* CoRh [P3m1, No. 156]: SevenNet-l3i5 (machine-learned potential) Hill shear modulus 73.68 GPa, modulus of elasticity (Hill average) 197.6 GPa, C11 298.6 GPa, C12 159.6 GPa, C13 149.9 GPa, C33 353.6 GPa
* YGaLa2O6 [R-3, No. 148]: MACE-MPA-0 (machine-learned potential) Hill shear modulus 42.94 GPa, modulus of elasticity (Hill average) 115.4 GPa, C11 224.0 GPa, C12 103.2 GPa, C13 63.74 GPa, C33 202.0 GPa
* hexagonal InN: GFN1-xTB (tight binding) Hill shear modulus 28.53 GPa, modulus of elasticity (Hill average) 76.16 GPa, C11 118.7 GPa, C12 57.05 GPa, C13 52.34 GPa, C33 131.1 GPa; vs measured: C12 = 104 GPa (298 K); InN (P63mc): C11 = 225 GPa (film, grazing-incidence inelastic x-ray scattering), C13 = 108 GPa (film, grazing-incidence inelastic x-ray scattering), C33 = 265 GPa (film, grazing-incidence inelastic x-ray scattering)
* Mn3Ni3AsP2 [P-62m]: PET-OMat-S (machine-learned potential) (remark: not the ground state) Hill shear modulus 56.90 GPa, modulus of elasticity (Hill average) 148.6 GPa, C11 213.3 GPa, C12 79.32 GPa, C13 102.8 GPa, C33 157.9 GPa
* TlMgAg4La2 [P4/mmm, No. 123]: PET-MAD-S 1.6 (machine-learned potential) Hill shear modulus 6.48 GPa, modulus of elasticity (Hill average) 18.73 GPa, C11 66.27 GPa, C12 50.19 GPa, C13 52.80 GPa, C33 66.31 GPa
* Sn2Al2Ni7 [P-6m2, No. 187]: MACE-MPA-0 (machine-learned potential) Hill shear modulus 40.76 GPa, modulus of elasticity (Hill average) 111.4 GPa, C11 229.5 GPa, C12 142.0 GPa, C13 65.78 GPa, C33 248.6 GPa
* tiemannite (HgSe): revPBE+D3(BJ) Hill shear modulus 10.60 GPa, modulus of elasticity (Hill average) 29.67 GPa, C11 55.57 GPa, C12 45.71 GPa, C44 17.60 GPa, Poisson's ratio from the Hill-averaged bulk and shear moduli 0.399; vs measured: shear modulus = 14.8 GPa (isotropic average of measured elastic constants), C11 = 62.2 GPa (ultrasonic wave velocities), C12 = 44 GPa (cubic), C44 = 22 GPa (single crystal, 298 K), Poisson's ratio = 0.361 (isotropic average of measured elastic constants)
* Cu2NbTi [P4mm, No. 99]: SevenNet-0 (machine-learned potential) Hill shear modulus 27.54 GPa, modulus of elasticity (Hill average) 78.24 GPa, C11 185.4 GPa, C12 171.3 GPa, C13 152.3 GPa, C33 169.3 GPa
* Al2PAs [P3m1, No. 156], using the Ga2PAs cell parameters: PET-OMAD-S (machine-learned potential) Hill shear modulus 38.22 GPa, modulus of elasticity (Hill average) 98.89 GPa, C11 137.7 GPa, C12 61.48 GPa, C13 41.60 GPa, C33 154.0 GPa
* YSc2N3 [I4/mmm]: BLYP Hill shear modulus 128.2 GPa, modulus of elasticity (Hill average) 306.5 GPa, C11 346.3 GPa, C12 62.34 GPa, C13 92.89 GPa
* AlGaInP3 [P3m1, No. 156]: PET-OMAD-S (machine-learned potential) Hill shear modulus 37.05 GPa, modulus of elasticity (Hill average) 95.41 GPa, C11 126.5 GPa, C12 55.02 GPa, C13 39.29 GPa, C33 153.9 GPa
* In3P2Sb [I-4m2, No. 119]: MACE-MPA-0 (machine-learned potential) Hill shear modulus 22.49 GPa, modulus of elasticity (Hill average) 59.49 GPa, C11 90.44 GPa, C12 32.08 GPa, C13 45.85 GPa, C33 74.69 GPa
* AlInGa2O6 [P-3m1]: MACE-MPA-0 (machine-learned potential) Hill shear modulus 70.99 GPa, modulus of elasticity (Hill average) 187.6 GPa, C11 268.4 GPa, C12 174.9 GPa, C13 106.2 GPa, C33 273.3 GPa
* AlPtW6 [Pm-3, No. 200]: PET-OMat-S (machine-learned potential) Hill shear modulus 108.2 GPa, modulus of elasticity (Hill average) 284.3 GPa, C11 475.4 GPa, C12 143.6 GPa, C44 80.74 GPa
* Mn4InAlC2 [P-6m2]: PET-OMat-S (machine-learned potential) Hill shear modulus 85.07 GPa, modulus of elasticity (Hill average) 215.6 GPa, C11 274.3 GPa, C12 97.28 GPa, C13 95.90 GPa, C33 263.1 GPa
* wurtzite BP [P63mc]: LDA Hill shear modulus 169.1 GPa, modulus of elasticity (Hill average) 384.9 GPa, C11 428.2 GPa, C12 67.04 GPa, C13 30.29 GPa; vs measured: BP (F-43m): shear modulus = 136 GPa, Young's modulus = 362 GPa (polycrystal, nanoindentation)
* Ru4YLaAs4 [C2/m, No. 12]: MACE-MPA-0 (machine-learned potential) Hill shear modulus 55.64 GPa, modulus of elasticity (Hill average) 145.3 GPa, Poisson's ratio from the Hill-averaged bulk and shear moduli 0.306, polycrystalline P-wave velocity 4.858 km/s, speed of sound (shear waves, polycrystal) 2.568 km/s, Debye characteristic temperature from elastic data 324.1 K
* Al2PtCo [P4/mmm, No. 123]: PET-OMat-S (machine-learned potential) Hill shear modulus 44.90 GPa, modulus of elasticity (Hill average) 124.1 GPa, C11 184.6 GPa, C12 169.3 GPa, C13 163.4 GPa, C33 212.2 GPa
* Nb4As3P [C2, No. 5]: PET-MAD-S 1.6+D3(BJ) (machine-learned potential) Hill shear modulus 95.00 GPa, modulus of elasticity (Hill average) 239.0 GPa, Poisson's ratio from the Hill-averaged bulk and shear moduli 0.258, polycrystalline P-wave velocity 6.140 km/s, speed of sound (shear waves, polycrystal) 3.507 km/s, Debye characteristic temperature from elastic data 452.5 K
* Sr3BAsO3 [P63/mmc]: GGA-PBE Hill shear modulus 36.50 GPa, modulus of elasticity (Hill average) 89.35 GPa, C11 126.3 GPa, C12 35.09 GPa, C13 26.40 GPa
* Ni4PdPtCo2 [Pmmm, No. 47]: EAM (force field) Hill shear modulus 60.81 GPa, modulus of elasticity (Hill average) 164.6 GPa, Poisson's ratio from the Hill-averaged bulk and shear moduli 0.353, polycrystalline P-wave velocity 4.831 km/s, speed of sound (shear waves, polycrystal) 2.303 km/s, Debye characteristic temperature from elastic data 338.3 K
* PdPtSi [Pm, No. 6]: SevenNet-l3i5 (machine-learned potential) Hill shear modulus 26.87 GPa, modulus of elasticity (Hill average) 76.95 GPa, Poisson's ratio from the Hill-averaged bulk and shear moduli 0.432, polycrystalline P-wave velocity 4.237 km/s, speed of sound (shear waves, polycrystal) 1.470 km/s, Debye characteristic temperature from elastic data 203.2 K
* tetragonal ZrO2: GGA-PBE Hill shear modulus 46.43 GPa, modulus of elasticity (Hill average) 127.5 GPa, C11 339.6 GPa, C12 209.2 GPa, C13 52.31 GPa; vs measured: Young's modulus = 200 GPa (TZP ceramic); ZrO2 (baddeleyite, P21/c): shear modulus = 97 GPa
* Al2Ta3C5 [C2/m]: PET-MAD-S 1.6 (machine-learned potential) Hill shear modulus 196.1 GPa, modulus of elasticity (Hill average) 475.8 GPa, Poisson's ratio from the Hill-averaged bulk and shear moduli 0.213, polycrystalline P-wave velocity 7.208 km/s, speed of sound (shear waves, polycrystal) 4.351 km/s, Debye characteristic temperature from elastic data 653.4 K
* Zn5CdSTe5 [P3m1, No. 156]: GGA-PBEsol Hill shear modulus 21.06 GPa, modulus of elasticity (Hill average) 55.44 GPa, C11 77.83 GPa, C12 37.46 GPa, C13 30.56 GPa
* Ga2Mn3V3N2 [P-4m2, No. 115]: MACE-MPA-0 (machine-learned potential) Hill shear modulus 73.85 GPa, modulus of elasticity (Hill average) 189.5 GPa, C11 255.7 GPa, C12 83.12 GPa, C13 96.20 GPa, C33 246.0 GPa
* Al2SbBi [Pm, No. 6], 44% unlike-species pairs, Pm ordering: PET-OMat-S (machine-learned potential) Hill shear modulus 25.35 GPa, modulus of elasticity (Hill average) 63.76 GPa
* rock-salt AlP [Fm-3m, No. 225]: GFN1-xTB (tight binding) Hill shear modulus 39.66 GPa, modulus of elasticity (Hill average) 103.4 GPa, relative energy vs. the sphalerite-type polymorph 183.9 meV/atom, Poisson's ratio from the Hill-averaged bulk and shear moduli 0.303, polycrystalline P-wave velocity 7.119 km/s, speed of sound (shear waves, polycrystal) 3.783 km/s
* HgCd3S2Se2 [Pmm2, No. 25]: Stillinger-Weber (force field) Hill shear modulus 31.81 GPa, modulus of elasticity (Hill average) 80.61 GPa
* CuAuSb [P4/nmm, No. 129]: MACE-MPA-0 (machine-learned potential) (remark: doubtful: it relaxed to a cell whose proportions differ from the given one's by over 8%) Hill shear modulus 13.12 GPa, modulus of elasticity (Hill average) 37.15 GPa, C11 82.71 GPa, C12 59.52 GPa, C13 80.12 GPa, C33 113.0 GPa
* CuW2Ti2 [Cm, No. 8]: MACE-MPA-0 (machine-learned potential) Hill shear modulus 61.40 GPa, modulus of elasticity (Hill average) 161.9 GPa, Poisson's ratio from the Hill-averaged bulk and shear moduli 0.318, polycrystalline P-wave velocity 4.500 km/s, speed of sound (shear waves, polycrystal) 2.324 km/s, Debye characteristic temperature from elastic data 311.4 K
* Na2CoGaO4 [C2/m]: PET-OMat-S+D3(BJ) (machine-learned potential) Hill shear modulus 84.40 GPa, modulus of elasticity (Hill average) 208.2 GPa, Poisson's ratio from the Hill-averaged bulk and shear moduli 0.234, polycrystalline P-wave velocity 6.949 km/s, speed of sound (shear waves, polycrystal) 4.098 km/s, Debye characteristic temperature from elastic data 630.5 K